Simulation summary

With PET-OMat-S (machine-learned potential), we obtain for SnCdPSb (No. 160) a bulk modulus B of 37 GPa.
Calculations on GaBPAs (No. 160) with r²SCAN yield a computed smallest valence-to-conduction band gap at the same k-point of 0.589 eV.
Calculations on alpha-ditungsten carbide (No. 164) with PBEsol yield an average DOS within approximately ±0.2 eV of the Fermi level of 0.466 states/eV per atom and a mean Fermi velocity ⟨v<sub>F</sub>⟩ of 6.894 10⁵ m/s.
With GFN1-xTB (tight binding), we obtain for 2H-WSe2 (P63/mmc) (-3.6% biaxial strain in the (0001) plane) (remark: without LO-TO splitting) a highest-frequency Γ mode without LO–TO splitting of 323 cm⁻¹. Experimentally, unstrained WSe2 (P63/mmc) has a highest zone-centre phonon of 310 cm⁻¹ (resonant Raman scattering).
Calculations on ordered In<sub>0.25</sub>Ga<sub>0.75</sub>S (No. 156) with PET-OMat-S+D3(BJ) (machine-learned potential) yield an elastic modulus C<sub>44</sub> of 11.17 GPa and a Poisson's ratio ν<sub>H</sub> in the Hill approximation of 0.240.
Calculations on SrTiO<sub>3</sub> (STO) (No. 38) (4.5 GPa) with PBEsol yield a distance from strontium to the furthest atom in its first coordination sphere of 2.741 angstrom and a ΔV/V<sub>0</sub> of -2.409 %.
With PBEsol, we obtain for CrTiN<sub>2</sub> (No. 123) (-1.2% (110) biaxial strain) a lattice strain perpendicular to the (110) planes of 0.513 %.
With r²SCAN, we obtain for Li<sub>2</sub>SiO<sub>3</sub> (lithium metasilicate) (No. 36) (-3.6% (001) biaxial strain) a computed smallest valence-to-conduction band gap at the same k-point of 6.555 eV.
With PBEsol, we obtain for Al<sub>2</sub>NiRu (No. 225) an elastic modulus C<sub>44</sub> of 124.0 GPa, an intraband plasma frequency ω<sub>p</sub> (isotropic average) of 4.943 eV, a direction-averaged ρλ of 12.59 10⁻¹⁶ Ω m², a Poisson's ratio ν<sub>H</sub> in the Hill approximation of 0.296, a longitudinal wave velocity of the polycrystalline aggregate of 6.699 km/s and a polycrystalline transverse sound velocity of 3.607 km/s.
Calculations on MnNi3F8 (P2/m) (-1.6% biaxial strain in the (001) plane) with PBEsol yield a cell volume per atom of 11.2 Å³/atom.
Calculations on CaPbTi2O6 (P4mm) (-0.75% uniaxial strain along [110]) with MACE-MPA-0 (machine-learned potential) yield a cell volume per atom of 13.7 Å³/atom.
With PBEsol, we obtain for LiNa2CuSe2 (P-6m2) a formation energy per atom of -0.84 eV/atom.
Calculations on P-AlTi<sub>3</sub>C with PBEsol yield a formation energy per atom of -0.64 eV/atom.
With LDA, we obtain for VMo<sub>3</sub>S<sub>8</sub> (No. 25) (+1% (010) biaxial strain) an average DOS within approximately ±0.4 eV of the Fermi level of 0.242 states/eV per atom.
With PBEsol, we obtain for hexagonal potassium antimonide a wavenumber of the lowest-lying optical phonon at the Brillouin zone centre (negative if imaginary) of 36.88 cm⁻¹.
Calculations on Bi<sub>2</sub>In<sub>2</sub>YAs (No. 187) with PBE yield a computed energy gap of 0.00 eV.
With rev-vdW-DF2, we obtain for ordered GeS<sub>0.25</sub>Se<sub>0.75</sub> (No. 6) (+0.5% (001) biaxial strain) an E(ε) − E(0) of 0.270 meV atom⁻¹ and an average in-plane normal stress (+ tensile, − compressive) of 0.478 GPa.
Calculations on ordered TiTa<sub>0.5</sub>Nb<sub>0.5</sub>Co<sub>4</sub> (No. 160) (2.5 GPa) with PET-OMat-S (machine-learned potential) yield a cell volume per atom of 12.3 Å³/atom.
With PBE, we obtain for ordered NaCl<sub>0.6</sub>Br<sub>0.4</sub> (No. 71) (in the Ag<sub>5</sub>Cl<sub>3</sub>Br<sub>2</sub> lattice) a computed smallest valence-to-conduction band gap at the same k-point of 4.683 eV.
With SevenNet-l3i5 (machine-learned potential), we obtain for Cs2PdBr3Cl (Amm2) (remark: without LO-TO splitting) a highest-frequency Γ mode without LO–TO splitting of 298 cm⁻¹.
Calculations on Ga3PAs2 (I-4m2) with PET-OMat-S (machine-learned potential) yield a cell volume per atom of 22.8 Å³/atom.
With PBEsol, we obtain for PbZn<sub>2</sub>Hg (No. 216) a lattice constant a of 6.987 angstrom, a mass density of 10.49 g/cc and an average nearest-neighbour interatomic distance of 3.025 angstrom.
Calculations on body-centered tetragonal indium with PBEsol yield a Debye temperature derived from elastic moduli of 88.90 K. Experimentally, In (I4/mmm) has a Debye temperature of 108 K (low-temperature value).
With PET-OMat-S (machine-learned potential), we obtain for elpasolite CLLC (No. 225) (4 GPa) (remark: without LO-TO splitting) a highest-frequency Γ mode without LO–TO splitting of 310 cm⁻¹.
Calculations on ordered VSnS<sub>3.5</sub>Se<sub>0.5</sub> (No. 156) with PBE+D3(BJ) yield a cell volume per atom of 19.9 Å³/atom.
With GW (G0W0@PBE), we obtain for AlN (aluminum nitride) (No. 194) a computed energy gap of 3.26 eV. Measurements on AlN (wurtzite, P63mc) find a band gap of 6.2 eV (300 K, direct).
With PBEsol, we obtain for Zr<sub>3</sub>NbO<sub>8</sub> (No. 115) (4.5 GPa) a lattice constant a of 3.553 angstrom, a lattice parameter c of 10.13 angstrom, a mass density of 6.426 g/cc, an average nearest-neighbour interatomic distance of 2.067 angstrom, a min. O–1NN distance of 2.043 angstrom and a distance from oxygen to the furthest atom in its first coordination sphere of 2.565 angstrom.
With r²SCAN, we obtain for IrPt (R-3m) (-1.5% biaxial strain in the (10-10) plane) a lattice parameter c of 13.19 angstrom, a mass density of 22.06 g/cc, an average nearest-neighbour interatomic distance of 2.714 angstrom, a min. Ir–1NN distance of 2.714 angstrom, a distance from iridium to the furthest atom in its first coordination sphere of 2.789 angstrom and a lattice strain perpendicular to the (10-10) planes of 1.563 %.
Calculations on WGeSi (No. 107) with PBE yield an average DOS within approximately ±0.2 eV of the Fermi level of 0.179 states/eV per atom and a mean Fermi velocity ⟨v<sub>F</sub>⟩ of 4.717 10⁵ m/s.
Calculations on Ru3Cu4Al3 (Pm) (at 10 GPa) with r²SCAN yield a lattice constant a of 4.854 angstrom, a lattice parameter b of 4.067 angstrom, a lattice parameter c of 6.371 angstrom, a mass density of 8.669 g/cc, an average nearest-neighbour interatomic distance of 2.447 angstrom and a min. Cu–1NN distance of 2.395 angstrom.
Calculations on Mg<sub>2</sub>SiO<sub>4</sub> (magnesium orthosilicate) (No. 139) (5 GPa) with HSE06@PBE yield a computed energy gap of 5.47 eV. In experiments on Mg2SiO4 (forsterite, Pnma) at ambient pressure, the band gap is 8.8 eV (298 K, approximate value).
With LDA, we obtain for Cu<sub>3</sub>YS<sub>3</sub> (No. 148) (remark: doubtful: it includes the strain energy of another functional's geometry) a formation energy per atom of -1.02 eV/atom.